{"compound": "Ag3BO3", "space_group": "R32", "system": "+1.2% uniaxial strain along [0001]", "method": "r2SCAN", "atomic volume [Å^3/atom]": 13.4, "observed": "unstrained Ag3BO3 (R32): volume = 13.59 Å³/atom (diffraction)"}
{"compound": "PtAu", "space_group": "P-6m2", "method": "PBEsol", "bulk modulus [GPa]": 227}
{"compound": "NbGaP", "space_group": "P-62m", "method": "SCAN", "remark": "doubtful: it includes the strain energy of another functional's geometry", "formation energy per atom [eV/atom]": -0.30}
{"compound": "Sn7Ge2Si7", "space_group": "P3m1", "method": "r2SCAN+rVV10", "density of states within about 0.4 eV of the Fermi energy [states/eV per atom]": 0.140}